DFT (PBEsol) run on trigonal In2Al2PAs3 (No. 156) finished: volume per atom = 25 Å³ per atom
DFT (PBEsol) run on tetragonal TaPt (No. 129), (100) in-plane biaxial strain of -3% finished: volume per atom = 16 Å³ per atom
DFT (PBEsol) run on hexagonal BaSr5Zr6O18 (No. 187) finished: volume per atom = 15 Å³ per atom
MACE-MPA-0 (machine-learned potential) run on rhombohedral SrGaB2O6 (No. 148) finished: volume per atom = 12 Å³ per atom
r2SCAN0+SOC run on Cs2SrSe2O8 (R-3m) finished: volume per atom = 18 Å³ per atom
BEEF-vdW run on cubic AgCuSb (No. 216) finished: volume per atom = 21 Å³ per atom
hybrid DFT (HSE06) run on BaSr3O4 (Cmmm) finished: volume per atom = 18 Å³ per atom
LDA+SOC run on Ta2WMo (Fm-3m) finished: volume per atom = 16 Å³ per atom
PET-OMAD-S (machine-learned potential) run on tetragonal AgCu2AsTe4 (No. 121), (001) in-plane biaxial strain of +0.8% finished: volume per atom = 28 Å³ per atom
AM05 run on cubic Li2IrIn (No. 216) finished: volume per atom = 15 Å³ per atom; vs measured: Li2IrIn (Fm-3m): volume 17.01 Å³/atom (diffraction)
hybrid DFT (HSE06) run on hexagonal W4TaN5 (No. 187) finished: volume per atom = 10 Å³ per atom
MS-PBEl run on BaAgP (P-6m2) finished: volume per atom = 26 Å³ per atom; vs measured: BaAgP (P63/mmc): volume 25.76 Å³/atom (diffraction)
PET-MAD-S 1.6 (machine-learned potential) run on tetragonal ScGeTe (No. 129) finished: volume per atom = 22 Å³ per atom
SevenNet-0 (machine-learned potential) run on DyTi2Co2 (I4/mmm), -1.5% uniaxial strain along [100] (remark: doubtful: it relaxed to a cell whose proportions differ from the given one's by over 8%) finished: volume per atom = 17 Å³ per atom
DFT (PBEsol) run on hexagonal Zr3NiAgCuAl3 (No. 174) finished: volume per atom = 17 Å³ per atom
vdW-DF-C09 run on moncheite (platinum ditelluride) finished: volume per atom = 25 Å³ per atom; vs measured: volume 24.43 Å³/atom (diffraction)
r2SCAN+D3(BJ) run on Zr2SnPtTe8 (P3m1) finished: volume per atom = 30 Å³ per atom
hybrid DFT (HSE06) run on Zr2AgZn (P4/mmm) finished: volume per atom = 19 Å³ per atom
PET-OMat-S+D3(BJ) (machine-learned potential) run on monoclinic ZnCdSSe (No. 8), P = 1.5 GPa finished: volume per atom = 23 Å³ per atom
hybrid DFT (HSE06) run on Sr3Ca3Pt3Ag2Au (C2) finished: volume per atom = 27 Å³ per atom
PET-MAD-S 1.6 (machine-learned potential) run on A15 V3Ga (Pm-3n), -3% biaxial strain in the (001) plane finished: volume per atom = 13 Å³ per atom
CHGNet 0.3.0 (machine-learned potential) run on trigonal Fe7Al2 (No. 164) finished: volume per atom = 12 Å³ per atom
PBEsol+D3(BJ) run on rhombohedral carbon dioxide (No. 166), P = 6 GPa finished: volume per atom = 10 Å³ per atom; vs measured: CO2 (Pa-3) at ambient pressure: volume 14.82 Å³/atom (150 K, diffraction)
PET-OMAD-S (machine-learned potential) run on tetragonal ordered Ga0.8Al0.2Sb (No. 119) finished: volume per atom = 29 Å³ per atom
DFT (r2SCAN) run on Rh4NiPtAl6 (I4/mmm) finished: volume per atom = 13 Å³ per atom
optPBE-vdW run on Cu3SbS4 (P-43m) finished: volume per atom = 20 Å³ per atom; vs measured: Cu3SbS4 (I-42m): volume 19.49 Å³/atom (diffraction)
HISS run on tetragonal HfNiCuSi2 (No. 119) finished: volume per atom = 14 Å³ per atom
OFR2 run on orthorhombic BaInZnGa2 (No. 22) finished: volume per atom = 23 Å³ per atom
hybrid DFT (HSE06) run on tetragonal MgLa2 (No. 123) finished: volume per atom = 34 Å³ per atom
DFT (r2SCAN) run on tetragonal LaIn2Al2 (No. 139) finished: volume per atom = 24 Å³ per atom
HISS run on rhombohedral Sn5SSe2Te2 (No. 160) finished: volume per atom = 29 Å³ per atom
DFT (PBEsol) run on cubic cadmium selenide (No. 225) finished: volume per atom = 22 Å³ per atom; vs measured: CdSe (P63mc): volume 28.05 Å³/atom (diffraction)